Compound & Space group & System & observed & Theory & Remark & Bulk modulus [GPa] \\
\hline
GaInNAs & Pmm2 & - & - & PET-OMat-S (machine-learned potential) & - & 80 \\
Bi$_2$Mg$_2$Ba & P-3m1 & - & - & MACE-MPA-0 (machine-learned potential) & - & 34 \\
Cd$_3$PbTe$_4$ & R3m & - & - & SevenNet-0 (machine-learned potential) & - & 32 \\
Al$_3$As$_2$Sb & I-4m2 & - & - & PBE+D3 & - & 63 \\
MoZrN$_2$ & R-3m & - & - & DFT (PBE) & - & 282 \\
RuPbO$_3$ & Pm-3m & on the lattice of BaRuO3 & unstrained RuPbO3 (orthorhombic perovskite Pbnm, Pnma): bulk modulus = 189.8 GPa (powder, 300 K, synchrotron XRD in diamond anvil cell) & r2SCAN meta-GGA & - & 151 \\
Ga$_6$P$_5$As & Cm & - & - & MACE-MPA-0 (machine-learned potential) & - & 75 \\
Sc$_2$GeSiO$_7$ & Cm & - & - & SevenNet-l3i5 (machine-learned potential) & - & 147 \\
simple cubic As & - & - & As (R-3m): bulk modulus = 41.2 GPa (single crystal, single-crystal X-ray diffraction in helium at room temperature) & PET-MAD-S 1.6 (machine-learned potential) & - & 73 \\
Pt$_2$NI & P-4m2 & - & - & PET-OMAD-S (machine-learned potential) & doubtful: it relaxed to a cell whose proportions differ from the given one's by over 8% & 102 \\
Zn$_6$CaO$_7$ & Imm2 & - & - & rigid-ion Morse (force field) & - & 133 \\
ZnCdMg$_2$Se$_4$ & C2/m & - & - & SevenNet-l3i5 (machine-learned potential) & - & 65 \\
HgMg$_2$SeTe$_2$ & I-4m2 & - & - & PBEsol+D3 & - & 43 \\
GaInSb2 & P3m1 & - & - & DFT (PBEsol) & - & 46 \\
GeC & F-43m & on the lattice of SiC & - & r2SCAN meta-GGA & - & 333 \\
Cr$_2$Ti$_2$HfN$_5$ & R3m & - & - & SevenNet-l3i5 (machine-learned potential) & - & 200 \\
PtInSn & P-4m2 & - & - & PET-OMat-S (machine-learned potential) & - & 89 \\
Hf2WMoSi8 & Cmm2 & - & - & PET-OMAD-S (machine-learned potential) & - & 163 \\
fluorite-type SnO$_2$ & - & on the lattice of ZrO2 & unstrained SnO2 (P42/mnm): bulk modulus = 212.3 GPa (single crystal, 298 K, ultrasonic pulse superposition) & DFT (PBEsol) & - & 221 \\
Al$_2$IrNb & I-4m2 & - & - & MACE-MPA-0 (machine-learned potential) & - & 181 \\
NaInW2O8 & P2 & - & - & PET-OMAD-S+D3(BJ) (machine-learned potential) & - & 120 \\
SnZnS$_2$ & Pm & - & - & MACE-MPA-0 (machine-learned potential) & - & 39 \\
CuYS$_2$O$_8$ & Amm2 & - & - & MACE-MPA-0 (machine-learned potential) & doubtful: it relaxed to a cell whose proportions differ from the given one's by over 8% & 37 \\
bcc V & - & - & bulk modulus = 161.9 GPa (bcc) & r2SCAN meta-GGA & - & 192 \\